Calculated properties

When Lu2Mn2B7C [Pmc2_1] is calculated with r2SCAN meta-GGA, the site magnetic moment (max.) is 2.30 μB, the saturation magnetization is 0.00 T, the magnitude of the spin polarisation P at the Fermi energy is 0.00 % and the ferromagnetic stabilization energy relative to the lowest competing magnetic order is -7 meV per magnetic atom. When CeNbO4 (cerium niobate) [I4_1/a] is calculated with r2SCAN+U (remark: the magnetic order is undecided), the site magnetic moment (max.) is 0.95 μB, the saturation magnetization is 0.14 T and the ferromagnetic stabilization energy relative to the lowest competing magnetic order is 0.0 meV per magnetic atom. When Sn31MoSe32 [Cm] is calculated with r2SCAN+rVV10, the site magnetic moment (max.) is 2.49 μB, the saturation magnetization is 0.00 T and the ferromagnetic stabilization energy relative to the lowest competing magnetic order is -2 meV per magnetic atom. We ran HSE06 hybrid DFT on Ca2CuO3 (dicalcium cuprate) [Immm] and found that its site magnetic moment (max.) is 0.64 μB, its saturation magnetization is 0.00 T and its ferromagnetic stabilization energy relative to the lowest competing magnetic order is -126 meV per magnetic atom. Measurements on Ca2CuO3 (Immm) find an ordered moment of 0.1 μB (for Cu, approximate value). When MgMn2Fe4Sn6 [Cmmm] is calculated with r2SCAN meta-GGA, the site magnetic moment (max.) is 3.44 μB, the saturation magnetization is 0.00 T, the magnitude of the spin polarisation P at the Fermi energy is 0.00 % and the ferromagnetic stabilization energy relative to the lowest competing magnetic order is -7.2 meV per magnetic atom. When MnGe (manganese monogermanide) [P6_3/mmc] is calculated with r2SCAN meta-GGA, the site magnetic moment (max.) is 3.31 μB, the saturation magnetization is 1.10 T, the magnitude of the spin polarisation P at the Fermi energy is 25 % and the ferromagnetic stabilization energy relative to the lowest competing magnetic order is 54 meV per magnetic atom. Measurements on MnGe (B20 cubic, P213) find an ordered moment of 1.83 μB (for Mn, 10 K, neutron powder diffraction). Measurements on MnGe (B20, P213) find a saturation moment per atom of 0.95 μB (in a saturating field, 5 K, approximate; field-induced technical saturation above about 13 T, helimagnet, magnetization curves). We ran r2SCAN meta-GGA on Cr4BeB4 [C2/m] and found that its site magnetic moment (max.) is 0.91 μB, its saturation magnetization is 0.00 T and its magnitude of the spin polarisation P at the Fermi energy is 0.00 %. We ran HSE06 hybrid DFT on Heusler Cu2TiIn [Fm-3m] and found that its site magnetic moment (max.) is 0.13 μB and its saturation magnetization is 0.03 T.